formula	symmetry	system	experiment	functional	remark	result
IrRu3Hf4	I4/mmm	(100) face, slab thickness = 4.6 Å	-	GGA-PBEsol	-	computed band gap 0.0 eV
AlGaAu2Ca	-	(100) surface slab, ~8 Å thick	-	r²SCAN	-	work function 4.0 eV
HfInAgS3	Cmcm	(010) face, slab thickness = 15.0 Å	-	GGA-PBEsol	-	surface energy 0.3 J/m²
Sn2Ti2TaSe10	P3m1	Se_Sn (q = 0) center (site 2 of 2), 45-atom supercell, referenced to the pure elements	-	MACE-MPA-0 (machine-learned potential)	doubtful: it includes the strain energy of another functional's geometry	formation energy 1.3 eV
VMoC2	P-3m1	(10-10) face, slab thickness = 5.0 Å	-	HSE06	doubtful: it includes the strain energy of another functional's geometry	surface energy 2.1 J/m²
D019 Ir3W	-	(10-10) face, slab thickness = 14.3 Å	-	LDA	-	computed band gap 0.0 eV
La2CN3Cl	Cmmm	Se substituting for Cl, 1 in 4	-	LDA	doubtful	net spin moment of the cell 0.003 μB; largest spin moment on one atom 0.000 μB
Ga3NiRu2Zr3	P-62m	(10-10) face, slab thickness = 18.4 Å	-	HSE06	-	work function 3.9 eV
silicon arsenide	-	Va_Si (q = 0) center (site 3 of 3) in a sheet, 36-atom supercell	-	r²SCAN	-	height between the outermost atoms 4.753 Å; mean outward shift of the defect site's first shell of neighbours -0.145 Å; largest shift of a host atom 1.177 Å
AlAg2BSe4	I-4	-	-	MACE-MPA-0 (machine-learned potential)	-	shear modulus (Hill average) 15.90 GPa; Young's modulus (Hill average) 43.74 GPa; elastic constant C11 80.69 GPa; elastic constant C12 54.78 GPa; elastic constant C13 50.09 GPa; elastic constant C33 62.76 GPa
GaTi3O	Cmcm	-	-	GGA-PBEsol	without LO-TO splitting	highest zone-center phonon 527 cm⁻¹
In3Cu2Y3	P31m	Cu_In (q = 0) center, 24-atom supercell, referenced to the pure elements	-	WC	doubtful: it includes the strain energy of another functional's geometry	formation energy 1.1 eV
YCaS2	P63/mmc	(11-20) face, slab thickness = 7.7 Å	-	LDA	-	computed band gap 0.0 eV
Ni2Zr2P3	P-1	Pt_Ni center (site 1 of 2), 1 in every 8 substituted	-	r2SCAN+rVV10	-	density of states within about 0.4 eV of the Fermi level 0.421 states/eV per atom
Ga2Co3Fe	P4/mmm	(110) face, slab thickness = 8.0 Å	-	HSE06	-	computed band gap 0.0 eV
ThK4O4	C2/m	O_i (q = 0) center, 27-atom supercell	-	DD-RSH-CAM	-	computed gap between filled and empty levels 1.023 eV; net spin moment of the cell 2 μB; largest spin moment on one atom 0.963 μB
Bi2Au2NaRb3	Pm	-	-	r²SCAN	-	computed band gap 0.9 eV
VMoTaO6	P-421m	(100) surface, 9.5 Å film	-	HSE06	doubtful: it includes the strain energy of another functional's geometry	surface energy 1.3 J/m²
zinc silicate phase II	-	Cr_Zn center, 1 in every 12 substituted	-	WC	-	net spin moment of the cell 4 μB; largest spin moment on one atom 3.653 μB
TlCsF2	C2/m	(010) face, slab thickness = 8.3 Å	-	r²SCAN	-	surface energy 0.2 J/m²
Zr3C2S	P63/mmc	S_C (q = 0) center, 48-atom supercell	-	r²SCAN	-	mean outward shift of the defect site's first shell of neighbours 0.148 Å; largest shift of a host atom 0.190 Å
Y5AsSb4	I4/mmm	-	-	HSE06	doubtful: it includes the strain energy of another functional's geometry	formation energy -1.5 eV per atom
Pt4W	I4/m	-	-	r²SCAN	-	lattice constant a 6.246 Å; lattice constant c 3.902 Å; density 21.04 g/cm³; mean distance to the nearest neighbour 2.740 Å; shortest distance between two atoms 2.736 Å
Zn2Mg2Se3Te	Cm	(010) face, slab thickness = 6.3 Å	-	MS1	-	electron affinity 3.1 eV
WTiO4	Pnc2	-	-	r²SCAN	-	volume 11 Å³ per atom
alpha-PbO2-type SnO2	Pbcn	(110) surface, 7.3 Å film	SnO2 (rutile, P42/mnm): ionisation energy 8.5 eV	LDA	-	ionization energy 7.6 eV
Ni3Pt3Fe2	Pmmm	-	-	r²SCAN	-	density of states within about 0.4 eV of the Fermi level 0.618 states/eV per atom; spin polarisation near the Fermi level -58.74 %; largest spin moment on one atom 3.434 μB
NbTl2CsTe4	I-42m	-	-	HLE16	doubtful	electron effective mass 1.77 electron masses
Al3In3P5Sb	P3m1	Pb_Al center (site 2 of 3), 1 in every 12 substituted	-	LDA	-	density of states within about 0.4 eV of the Fermi level 0.097 states/eV per atom
Ni15PtCo4	P4/mmm	-	-	MACE-MPA-0 (machine-learned potential)	-	elastic constant C44 137.4 GPa; Poisson's ratio (Hill average) 0.296
CuPdPtFe	I-4m2	Al_Pt center, 1 in every 8 substituted	-	r²SCAN	-	density of states within about 0.4 eV of the Fermi level 0.431 states/eV per atom; spin polarisation near the Fermi level -42.25 %; net spin moment of the cell 30.84 μB; largest spin moment on one atom 3.447 μB
Li3HTeO4	P21/m	Li_Te (q = 0) center, 36-atom supercell, referenced to the pure elements	-	mBEEF	doubtful: it includes the strain energy of another functional's geometry	formation energy 4.9 eV